First-principles data

Crystal  Space group  Functional  Result  experimental value
C17H13NO  P-1  r²SCAN+rVV10  computed Eg^dir 2.31 eV  -
Sr2SiS4  Pnma  HSE  computed Eg^dir 4.01 eV; bandgap calculated with spin–orbit coupling (SOC) 4.01 eV  Sr2SiS4 (P21/m): optical gap = 4.35 eV (roughly, the onset of absorption, at an unstated temperature, by diffuse reflectance, on a powder); Sr2SiS4 (monoclinic P21/m): band gap = 4.35 eV (powder, diffuse reflectance)
BiCdSe2I  C2/m  HSE  computed Eg^dir 2.07 eV; bandgap calculated with spin–orbit coupling (SOC) 1.59 eV; computed minimum vertical band gap in the presence of SOC 1.65 eV  -
InBrF2  C2/m  HSE  computed Eg^dir 4.37 eV; bandgap calculated with spin–orbit coupling (SOC) 4.13 eV  -
CsTl2CdF5  Immm  HSE  computed Eg^dir 4.57 eV; bandgap calculated with spin–orbit coupling (SOC) 4.42 eV; computed minimum vertical band gap in the presence of SOC 4.42 eV  -
Li4Sr3As2P2  Immm  HSE  computed Eg^dir 0.95 eV; bandgap calculated with spin–orbit coupling (SOC) 0.63 eV  -
CsEuAsS3  P21/c  HSE  computed Eg^dir 2.10 eV  band gap = 2.0 eV
C14H18HgI2N2  P-1  r²SCAN+rVV10  computed Eg^dir 3.38 eV; bandgap calculated with spin–orbit coupling (SOC) 3.25 eV  -
GeVO4  I41md  GW (G0W0@r²SCAN)  computed Eg^dir 1.78 eV; bandgap calculated with spin–orbit coupling (SOC) 1.65 eV; quasiparticle residue at the top of the valence band 0.69; CBM quasiparticle weight Z 0.69  -
chalcopyrite MgSnAs2  -  GW (G0W0@r²SCAN)  computed Eg^dir 1.49 eV; quasiparticle residue at the top of the valence band 0.76; CBM quasiparticle weight Z 0.78; bandgap calculated with spin–orbit coupling (SOC) 1.42 eV; computed minimum vertical band gap in the presence of SOC 1.42 eV  -
Mg3FeO4  P-1  HSE  computed Eg^dir 3.61 eV  -
C12H10Cl2N2Zn  P-1  HSE  computed Eg^dir 2.96 eV; bandgap calculated with spin–orbit coupling (SOC) 2.84 eV  -
ZnGa2O4  Imma  HSE  computed Eg^dir 3.37 eV; bandgap calculated with spin–orbit coupling (SOC) 3.37 eV  -
AlSiO3  P-31m  GW (G0W0@r²SCAN)  computed Eg^dir 8.85 eV; quasiparticle residue at the top of the valence band 0.82; CBM quasiparticle weight Z 0.85  -
CaNiSbO(PO4)2  Pnma  HSE  computed Eg^dir 2.31 eV; bandgap calculated with spin–orbit coupling (SOC) 0.64 eV  -
LiICl6  C2/m  HSE  computed Eg^dir 3.07 eV; bandgap calculated with spin–orbit coupling (SOC) 2.58 eV; computed minimum vertical band gap in the presence of SOC 2.76 eV  -